Calculated properties

chalcopyrite CuInSe2, (110) surface plane, 8.3 Å film; PBE; ionisation energy: 5.00 eV [experiment: CuInSe2 (I-42d): ionisation energy = 5.65 eV (single crystal, (011) face, photoelectron spectroscopy)]
phenacite-type Ge3N4, (0001) surface plane, 7.8 Å film; HSE06@PBE; calculated E_g^dir: 1.857 eV
InSn [P4/mmm, No. 123], (110) surface plane, 11.7 Å film; PBEsol; density of states within about 0.2 eV of the Fermi energy: 0.520 states/eV per atom
Sr2ZrSnO6 [I4/m]; r²SCAN; electron effective mass: 0.53 m0
Sc3BIn [R-3m, No. 166], N substituting for B (NB), 1 in 7; r²SCAN (remark: doubtful); density of states within about 0.4 eV of the Fermi energy: 0.599 states/eV per atom
hexagonal Na3Sb [P63/mmc, No. 194], (0001) surface plane, 4.7 Å film; PBEsol; ionisation energy: 2.78 eV [experiment: Na3Sb (P63/mmc): ionisation energy = 3.1 eV (film, photoelectric threshold energy, photoemission threshold)]
Zr3CN [R-3, No. 148], neutral interstitial C (C_i), 30-atom cell, from the pure elements; PET-OMat-S (machine-learned potential); defect formation enthalpy ΔH_f: -1.33 eV
HfPtSe4, sheet; PBE0@PBE; electron affinity: 4.10 eV